Simulation summary

formula & space group & case & lab value & method & remark & result \\
\hline
Cr$_3$PtB$_2$C & Cmcm & - & - & DFT-PBE & - & mean atomic volume 9.6 Å3/atom \\
ordered Ta$_{0.75}$Nb$_{0.25}$C & Cmmm & +3% biaxial strain in the (001) plane & - & SCAN & - & computed band gap 0.00 eV \\
ordered Cu$_3$Al$_{0.5}$Ga$_{0.5}$ & Pmm2 & - & - & DFT-PBE & - & near-Fermi-level density of states (DOS, window half-width ≈ 0.2 eV) 0.317 states/eV per atom \\
AgCuF$_4$ & P2$_1$/c & - & - & DFT (LDA) & - & computed band gap 0.00 eV \\
MnFePtNi$_5$ & Immm & - & - & SevenNet-0 (machine-learned potential) & - & Hill shear modulus 56.21 GPa; Young's modulus (Voigt–Reuss–Hill average) 151.7 GPa; VRH Poisson's ratio 0.350; polycrystalline P-wave velocity 4.818 km s⁻¹; transverse sound velocity v$_t$ of the polycrystalline aggregate 2.317 km s⁻¹; Debye temperature Θ$_D$ from the average sound velocity 339.9 K \\
SnPbSi4Ge6 & Pm & -4.5% biaxial strain in the (010) plane, other dimensions held & - & DFT (r2SCAN) & - & ΔE vs. the undeformed cell 61.51 meV/atom; average in-plane stress (σ$_{xx}$ + σ$_{yy}$)/2 (tensile > 0) -9.738 GPa \\
LaScNiO$_4$ & I4mm & - & - & revTPSS & - & magnetic moment 0.09 Bohr magnetons per atom \\
Pd$_2$Cu$_2$InSnBi$_2$ & P3m1 & +1.12% shear strain between [1-100] and [0001] & - & PET-OMat-S (machine-learned potential) & - & ΔE vs. the undeformed cell 0.235 meV/atom; shear component of the stress tensor 0.321 GPa \\
aluminum niobate (AlNbO$_4$) & P2$_1$/c & - & - & HSE06@PBE & - & computed minimum direct band gap 4.236 eV \\
ordered Sn$_{0.375}$Si$_{0.625}$ & C2/c & -3.6% uniaxial strain along [100] & - & DFT-PBE & doubtful: the gap is so narrow that the bands may be inverted & reciprocal of the direction-averaged inverse hole effective mass 0.134 m_0 \\
WCu & P4/nmm & -0.8% biaxial strain in the (100) plane & - & PET-MAD-S 1.6 (machine-learned potential) & - & ΔE vs. the undeformed cell 1.688 meV/atom; average in-plane stress (σ$_{xx}$ + σ$_{yy}$)/2 (tensile > 0) -2.396 GPa \\
CdCl2 & R-3m & +4.5% biaxial strain in the (0001) plane & unstrained CdCl2 (R-3m): a = 3.846, c = 17.479 Å, density = 4.047 g/cm³ (298 K, specific gravity) & PBE+D3(BJ) & - & cell length a 4.031 Å; length of lattice vector c 16.65 Å; density 3.897 g/cm^3; ⟨d$_{NN}$⟩ 2.691 Å; distance from chlorine to the closest atom in its first coordination shell 2.691 Å; longest Cl–X distance (X = first-shell neighbor) 2.691 Å \\
F2LuSe2Y & R-3m & - & - & DFT-PBEsol & - & electron band mass 0.51 m_0 \\
Mn$_5$Sn$_3$ & P6$_3$/mcm & - & - & DFT-PBE & - & mean atomic volume 16.9 Å3/atom \\
fcc Ir & Fm-3m & - & - & DFT-PBEsol & - & near-Fermi-level density of states (DOS, window half-width ≈ 0.2 eV) 0.903 states/eV per atom; Fermi-surface average of v$_F$ 7.988 10⁵ m/s \\
TiNbO$_4$ & I-4m2 & - & - & DFT (r2SCAN) & - & magnetic moment 0.13 Bohr magnetons per atom \\